We ran hybrid DFT (HSE06) on Na3ClI2 (Imm2) and found that its density is 2.515 g/cm³, its mean distance to the nearest neighbour is 2.829 Å, its lattice constant a is 4.816 Å, its lattice constant b is 14.67 Å, its lattice constant c is 6.695 Å and its mean distance from the Na site to its first shell of neighbours is 2.728 Å.
When Al6Si5 (aluminum silicide) (R-3c) is calculated with DFT (r2SCAN), the density is 2.376 g/cm³, the mean distance to the nearest neighbour is 2.463 Å, the lattice constant a is 11.29 Å, the lattice constant c is 11.48 Å and the mean distance from the Si site to its first shell of neighbours is 2.526 Å.
We ran DFT (r2SCAN) on TaMo3 intermetallic (Fm-3m) and found that its density is 12.03 g/cm³, its mean distance to the nearest neighbour is 2.759 Å, its lattice constant a is 6.372 Å and its mean distance from the Ta site to its 8 nearest neighbours is 2.759 Å.
When Pb4Zr3O10 (lead zirconium oxide) (I4/mmm) is calculated with DFT (r2SCAN), the density is 8.251 g/cm³, the mean distance to the nearest neighbour is 2.214 Å, the lattice constant a is 4.159 Å, the lattice constant c is 29.38 Å and the mean distance from the Pb site to its first shell of neighbours is 2.886 Å.
When Co2Pd7 (P-31m) is calculated with DFT-PBEsol, the density is 11.53 g/cm³, the mean distance to the nearest neighbour is 2.631 Å, the lattice constant a is 4.682 Å, the lattice constant c is 6.548 Å and the mean distance from the Pd site to its 12 nearest neighbours is 2.701 Å.
When Fe4CoAs4 (iron cobalt arsenide) (I4/m) is calculated with DFT (r2SCAN), the density is 8.026 g/cm³, the mean distance to the nearest neighbour is 2.275 Å, the lattice constant a is 8.366 Å, the lattice constant c is 3.441 Å and the mean distance from the As site to its 6 nearest neighbours is 2.366 Å.
We ran DFT-PBEsol on PuGa intermetallic (Cmmm) and found that its density is 13.06 g/cm³, its mean distance to the nearest neighbour is 2.996 Å, its lattice constant a is 4.228 Å, its lattice constant b is 4.245 Å, its lattice constant c is 4.445 Å and its mean distance from the Ga site to its 2 nearest neighbours is 2.996 Å.
When PbO (phase not stated) is measured, the density is 9.5 g/cm³ (given as relative density). We ran r²SCAN+rVV10 on plumbous oxide (PbO) (P63mc) and found that its density is 8.784 g/cm³, its mean distance to the nearest neighbour is 2.344 Å, its lattice constant a is 4.201 Å, its lattice constant c is 5.523 Å and its shortest distance from Pb to another atom is 2.344 Å.
As measured, ZnGeP2 (chalcopyrite, I-42d) has a density of 4.17 g/cm³. We ran hybrid DFT (HSE06) on zinc germanium diphosphide (ZnGeP2) (Pmm2) and found that its density is 4.146 g/cm³ and its mean distance to the nearest neighbour is 2.352 Å.
When Nb2Si3C5 (I-4m2) is calculated with DFT (r2SCAN), the density is 4.619 g/cm³, the mean distance to the nearest neighbour is 1.950 Å, the lattice constant a is 3.195 Å, the lattice constant c is 23.25 Å and the mean distance from the Nb site to its 4 nearest neighbours is 2.072 Å.
We ran DFT-PBEsol on CrTa2Se4 (C2/m) and found that its density is 9.206 g/cm³, its mean distance to the nearest neighbour is 2.546 Å, its lattice constant a is 13.49 Å, its lattice constant b is 3.455 Å, its lattice constant c is 6.259 Å and its β of the conventional cell is 115.5 °.
We ran DFT (r2SCAN) on PbZnSeTe (P2/m) and found that its density is 7.530 g/cm³, its mean distance to the nearest neighbour is 2.852 Å, its lattice constant a is 7.193 Å, its lattice constant b is 4.205 Å, its lattice constant c is 7.357 Å and its β of the conventional cell is 108.2 °.
When InAgTeSe (P2/m) is calculated with DFT (r2SCAN), the density is 6.879 g/cm³, the mean distance to the nearest neighbour is 2.778 Å, the lattice constant a is 7.009 Å, the lattice constant b is 4.166 Å, the lattice constant c is 7.117 Å and the β of the conventional cell is 94.19 °.
We ran DFT (r2SCAN) on Sn5Se2Te3 (Immm) and found that its density is 6.216 g/cm³, its mean distance to the nearest neighbour is 3.062 Å, its lattice constant a is 4.402 Å, its lattice constant b is 6.257 Å, its lattice constant c is 22.00 Å and its mean distance from the Sn site to its 6 nearest neighbours is 3.119 Å.
When MnNi2Mg3 intermetallic (P4/mmm) is calculated with DFT (r2SCAN) (remark: not the ground state), the density is 4.431 g/cm³, the mean distance to the nearest neighbour is 2.669 Å, the lattice constant a is 2.956 Å, the lattice constant c is 10.52 Å and the mean distance from the Mg site to its first shell of neighbours is 2.811 Å.
We ran DFT-PBEsol on UPdSb2 (uranium palladium antimonide) (P4/nmm) (remark: not the ground state) and found that its density is 11.18 g/cm³, its mean distance to the nearest neighbour is 2.907 Å, its lattice constant a is 4.295 Å, its lattice constant c is 9.474 Å and its mean distance from the Pd site to its 12 nearest neighbours is 2.987 Å.
We ran rVV10 on C16H12O2Se9 (P-1) and found that its density is 2.896 g/cm³, its mean distance to the nearest neighbour is 1.346 Å, its lattice constant a is 6.635 Å, its lattice constant b is 10.36 Å, its lattice constant c is 16.75 Å and its mean distance from the Se site to its 2 nearest neighbours is 1.945 Å.
When LaIrPb2 intermetallic (Cmcm) is calculated with DFT (r2SCAN), the density is 11.41 g/cm³, the mean distance to the nearest neighbour is 2.854 Å, the lattice constant a is 4.639 Å, the lattice constant b is 19.60 Å, the lattice constant c is 4.772 Å and the mean distance from the Pb site to its first shell of neighbours is 2.785 Å.
When SrMg2NiF8 (strontium magnesium nickel fluoride) (P2/m) is calculated with DFT-PBEsol, the density is 3.755 g/cm³, the mean distance to the nearest neighbour is 2.033 Å, the lattice constant a is 4.877 Å, the lattice constant b is 6.443 Å, the lattice constant c is 4.884 Å and the β of the conventional cell is 91.46 °.
When Pb4SnSe5 (R-3m) is calculated with hybrid DFT (HSE06), the density is 7.718 g/cm³, the mean distance to the nearest neighbour is 3.061 Å, the lattice constant a is 4.337 Å, the lattice constant c is 53.19 Å and the mean distance from the Sn site to its 6 nearest neighbours is 3.022 Å.
Measurements on Ba2ZnMoO6 (Fm-3m) find a = 8.103 Å. We ran hybrid DFT (HSE06) on Ba2ZnMoO6 (barium zinc molybdenum oxide) (Fm-3m) and found that its density is 6.648 g/cm³, its mean distance to the nearest neighbour is 2.125 Å, its lattice constant a is 8.100 Å and its mean distance from the Zn site to its 6 nearest neighbours is 2.139 Å.
We ran DFT (r2SCAN) on Nb4Ni3Rh intermetallic (Pmmm) and found that its density is 9.353 g/cm³, its mean distance to the nearest neighbour is 2.704 Å, its lattice constant a is 3.838 Å, its lattice constant b is 3.884 Å, its lattice constant c is 7.747 Å and its mean distance from the Ni site to its 12 nearest neighbours is 2.726 Å.
When Ba2PVN4 (P4mm) is calculated with DFT-PBEsol, the density is 5.821 g/cm³, the mean distance to the nearest neighbour is 2.049 Å, the lattice constant a is 3.938 Å, the lattice constant c is 7.589 Å and the mean distance from the P site to its 5 nearest neighbours is 1.980 Å.
In experiments on HCl (cubic, Fm-3m) at ambient pressure, the density is 1.469 g/cm³ (107 K). When hydrogen chloride (HCl) (I4mm) (at a pressure of 1.5 GPa) is calculated with r²SCAN+rVV10, the density is 1.847 g/cm³, the mean distance to the nearest neighbour is 1.285 Å and the shortest distance from H to another atom is 1.285 Å.
When MnOs6Ga6 (Immm) is calculated with DFT (r2SCAN), the density is 13.09 g/cm³, the mean distance to the nearest neighbour is 2.610 Å, the lattice constant a is 5.308 Å, the lattice constant b is 8.360 Å, the lattice constant c is 9.230 Å and the mean distance from the Os site to its 10 nearest neighbours is 2.657 Å.
When TaNb2N3 (R32) is calculated with DFT (r2SCAN), the density is 10.45 g/cm³, the mean distance to the nearest neighbour is 2.224 Å, the lattice constant a is 5.105 Å, the lattice constant c is 8.638 Å and the mean distance from the Nb site to its 6 nearest neighbours is 2.232 Å.
We ran DFT-PBEsol on Au3GaSbBi (P21/m) and found that its density is 12.71 g/cm³, its mean distance to the nearest neighbour is 2.690 Å, its lattice constant a is 7.096 Å, its lattice constant b is 4.150 Å, its lattice constant c is 8.898 Å and its β of the conventional cell is 98.55 °.
When SrRhO6Cl (P312) is calculated with hybrid DFT (HSE06) (remark: doubtful: two programs disagree under PBEsol), the density is 4.833 g/cm³, the mean distance to the nearest neighbour is 1.802 Å, the lattice constant a is 4.905 Å and the mean distance from the Cl site to its 6 nearest neighbours is 1.677 Å.
When Lu3IrO (lutetium iridium oxide) (R-3c) is calculated with DFT (r2SCAN), the density is 13.03 g/cm³, the mean distance to the nearest neighbour is 2.404 Å, the lattice constant a is 6.464 Å, the lattice constant c is 15.49 Å and the mean distance from the Lu site to its 2 nearest neighbours is 2.336 Å.
We ran DFT (r2SCAN) on AlIn5As6 (aluminum indium arsenide) (P31m) and found that its density is 5.300 g/cm³, its mean distance to the nearest neighbour is 2.564 Å, its lattice constant a is 7.371 Å, its lattice constant c is 6.996 Å and its mean distance from the As site to its 4 nearest neighbours is 2.614 Å.
As measured, LaRu2Si2 (I4/mmm) has a = 4.22, c = 9.951 Å (diffraction). When LaRu2Si2 (lanthanum ruthenium silicide) (I4/mmm) is calculated with DFT-PBEsol, the density is 7.599 g/cm³, the mean distance to the nearest neighbour is 2.546 Å, the lattice constant a is 4.199 Å, the lattice constant c is 9.847 Å and the mean distance from the La site to its 16 nearest neighbours is 3.250 Å.
When Ti2NbSiGe5 (C2) is calculated with DFT (r2SCAN), the density is 6.858 g/cm³, the mean distance to the nearest neighbour is 2.642 Å, the lattice constant a is 4.904 Å, the lattice constant b is 8.474 Å, the lattice constant c is 6.758 Å and the β of the conventional cell is 90.05 °.